Calculated properties

Formula & Space group & System & Functional & Calculated band gap [eV] & measured \\
\hline
Ir-Co-Au compound Ir10CoAu & C2/m & - & PBEsol & 0.0 & - \\
Ti-Mo compound Ti3Mo2 & - & (0001) slab, around 9 Å thick, {111} surface in the parent cubic setting, substitutional Mn on the outermost Ti sites & HSE12s & 0.0 & - \\
Sc6AgTe2 (scandium silver telluride) & P-62m & (10-10) slab, 6.7 Å slab & PBEsol & 0.0 & - \\
Rb5ClI4 & Immm & - & HSE06 & 4.8 & - \\
K2MnH6 (potassium manganese hydride) & Fm-3m & (110) slab, 8.6 Å slab & HSE06 & 4.1 & - \\
WTe2 & P-6m2 & sheet, 3 layers & HSE06 & 1.4 & WTe2 (1T' monolayer, Pmn21): band gap 0.06 eV (monolayer, film, ARPES) \\
Mg3ZnGe2O8 & R-3m & - & vdW-DF-C09 & 2.1 & - \\
α-CsReO4 & - & (001) slab, 7.3 Å slab & HSE06@PBE & 6.0 & - \\
Sc3CAs & Cmcm & - & r²SCAN+SOC & 0.0 & - \\
Zr-Rh-Cu-In compound ZrRhCuIn & - & (110) slab, ca. 9 Å thick, outermost copper exchanged for gold & vdW-DF-cx & 0.0 & - \\
Fe-Co-Ni compound FeCo2Ni2 & R3m & - & PBEsol+DMFT & 0.0 & - \\
SnSiGe2C4 & I2_12_12_1 & - & N12-SX & 2.3 & - \\
ZrO2 (zirconium oxide) & C2/m & (010) slab, 7.4 Å slab & HISS+SOC & 5.9 & bulk ZrO2 (phase not stated): band gap 5.8 eV \\
Sc-Ru-Pt compound Sc3Ru2Pt & - & (101) slab, around 12 Å thick, {310} surface in the parent cubic setting, substitutional Rh on the outermost Ru sites & HSE06 & 0.0 & - \\
LaPdSb2 & P4/nmm & (100) surface, 4.5 Å film & HSE06 & 0.0 & - \\
Na3Ba3As2Bi & - & (10-10) slab, around 7 Å in thickness, indices relative to the ordered structure's axes, outermost Ba exchanged for Sr & HLE17 & 0.6 & - \\